Computed values

crystal	space group	system	functional	remark	result	measured
Ni₂HfTiO₆	R3	-1.6% biaxial strain in the (0001) plane	DFT (PBEsol)	-	largest local magnetic moment (spin contribution) 1.512 μ_B	-
α-Ti	P6₃/mmc	-	MEAM (force field)	without LO-TO splitting	top zone-centre optical mode 215 cm⁻¹	-
SiC	P6₃/mmc	-	rev-vdW-DF2	-	V/N 14.5 A^3/atom	SiC (R3m): volume = 10.33 Å³/atom (diffraction)
BaSrTi₂O₆	P4/mmm	-	DFT (PBEsol)	-	formation energy per atom -3.27 eV/atom	-
W₂MoSi₆	C222	-1.5% uniaxial strain along [001], other dimensions held	DFT (PBEsol)	-	average nearest-neighbor distance ⟨dNN⟩ 2.529 Å; minimum distance from Si to its nearest neighbors 2.522 Å; d_max from Si to its first coordination shell 2.676 Å	-
Cd₂SSe	P3m1	-	Stillinger-Weber (force field)	-	V/N 26.2 A^3/atom	-
ZrTiO₄	P2/c	-1% biaxial strain in the (010) plane	BLYP	doubtful	directional harmonic mean hole mass ⟨1/mh*⟩⁻¹ 1.604 m0	-
MnBi₂Te₄	-	2D sheet	DFT (LDA)	-	magnetization M 0.71 Bohr magnetons per atom	-
NaBaZrBiO6	P4/nmm	-0.5% uniaxial strain along [110]	MACE-MPA-0 (machine-learned potential)	-	V/N 15.1 A^3/atom	-
A-type Pr₂O₃	P3̄m1	-	DFT (PBE)	-	magnetization M 0.80 Bohr magnetons per atom	-
HfTiO₄	P4/nbm	-	PW91	-	computed direct band gap 3.017 eV	-
Nb₂W₂Mo₃	R3m	at 10 GPa	r2SCAN+rVV10	-	near-Fermi-level density of states (DOS, window half-width ≈ 0.2 eV) 0.733 states/eV per atom	-
α-CsSnI3	Pm-3m	-	DFT (r2SCAN)	-	V/N 48.7 A^3/atom	CsSnI3 (Pnma): volume = 43.59 Å³/atom (300 K, diffraction)
Ga3Sb2As	I-4m2	-	SevenNet-l3i5 (machine-learned potential)	-	formation energy per atom -0.19 eV/atom	-
SnSiO4	P-6m2	-	DFT (PBEsol)	-	formation energy per atom -2.01 eV/atom	-
WMoSe₄	Pmmn	-1% uniaxial strain along [010]	PBE+D3(BJ)	-	V/N 19.6 A^3/atom	-
BeHg₃Zn₂S₆	Cm	-	DFT (PBEsol)	-	electron effective mass 0.09 m0	-
GaAl₂AsSb₂	Pm	-	GW (G0W0 from PBEsol)	-	computed direct band gap 1.016 eV	-
TiVS₄	P3̄m1	-	PET-OMat-S (machine-learned potential)	doubtful: it includes the strain energy of another functional's geometry	formation energy per atom -1.03 eV/atom	-
m-Li₂ZrO₃	-	+1.5% biaxial strain in the (001) plane	DFT (PBE)	-	ΔE vs. the undeformed cell 2.529 meV atom⁻¹; ⟨σ∥⟩ (tension positive) 2.905 GPa	-
MnB2	P6/mmm	+1.5% biaxial strain in the (0001) plane	DFT (PBEsol)	-	near-Fermi-level density of states (DOS, window half-width ≈ 0.4 eV) 0.254 states/eV per atom; largest local magnetic moment (spin contribution) 2.147 μ_B; ΔE vs. the undeformed cell 6.515 meV atom⁻¹; ⟨σ∥⟩ (tension positive) 9.454 GPa	unstrained MnB2 (P6/mmm): ordered moment = 2.6 μB (for Mn, 77 K)
Mo₂Se₃Te	P3m1	-0.75% uniaxial strain along [0001]	PBE+D3(BJ)	-	lattice constant a 3.333 Å; cell length c 12.87 Å; density ρ 7.461 g/cm³; average nearest-neighbor distance ⟨dNN⟩ 2.562 Å; minimum distance from Te to its nearest neighbors 2.702 Å; d_max from Te to its first coordination shell 2.702 Å	-
LiBaVF6	P-31c	-	PBE+U	-	largest local magnetic moment (spin contribution) 1.890 μ_B	-
PbSi₃C₄	Cm	-	DFT (r2SCAN)	doubtful: it includes the strain energy of another functional's geometry	formation energy per atom 0.26 eV/atom	-